SnGe2N4 [Pm] by MACE-MPA-0 (machine-learned potential) → atomic volume 14.1 Å³ per atom
Cu6SeS5 [Cm, monoclinic], -2.4% biaxial strain in the (010) plane by r²SCAN (remark: doubtful) → strain energy 9.269 meV per atom
W3MoO12 [P4/mmm], -1% biaxial strain in the (001) plane by GGA-PBEsol → strain energy 6.686 meV per atom, mean in-plane stress σ∥ (positive = tensile) -7.193 GPa
AuLi2AsTe4 [P-42m, tetragonal], -2.4% biaxial strain in the (110) plane, other dimensions held by GGA-PBEsol → avg. NN distance rNN 2.628 Å, shortest Au–X distance (X in the first shell) 2.652 Å, longest center-to-vertex distance in the Au coordination polyhedron 2.671 Å
cubic BaTiO3 [Pm-3m, cubic], -2.4% biaxial strain in the (001) plane by GGA-PBEsol → computed Eg (direct) 1.849 eV [experiment: unstrained BaTiO3 (Pm-3m): band gap = 3.41 eV (thermal gap from high-temperature equilibrium conductivity (above 600 C), conductivity minimum vs PO2)]
CoFe [P-6m2], -1.5% biaxial strain in the (0001) plane, other dimensions held by SevenNet-l3i5 (machine-learned potential) (remark: without LO-TO splitting) → maximum zone-center phonon frequency (no LO-TO splitting) 327 1/cm
CuAu-ordered In0.5Ga0.5Sb, -1% biaxial strain in the (001) plane by PET-OMAD-S+D3(BJ) (machine-learned potential) → lowest zone-center optical phonon frequency (negative if imaginary) 37.41 1/cm
Ba2SrNi6P6 [Immm, orthorhombic] by GGA-PBE → atomic volume 17.9 Å³ per atom
ZrGeSiN4 [Cm, monoclinic] by PET-OMAD-S (machine-learned potential) → atomic volume 10.9 Å³ per atom
K2GeAs2 [Ibam, orthorhombic], +3% biaxial strain in the (001) plane by GLLB-SC → directionally averaged hole effective mass (harmonic mean) 1.314 m₀
Hf2CoNi2Si4 [Imm2, orthorhombic], at 12 GPa by GGA-PBE → longest center-to-vertex distance in the Ni coordination polyhedron 2.769 Å, change in cell volume -11.95 %
Ni3Fe [Pmmn] by MACE-MPA-0 (machine-learned potential) → atomic volume 11.1 Å³ per atom [experiment: Ni3Fe (Pm-3m): volume = 11.14 Å³/atom (diffraction)]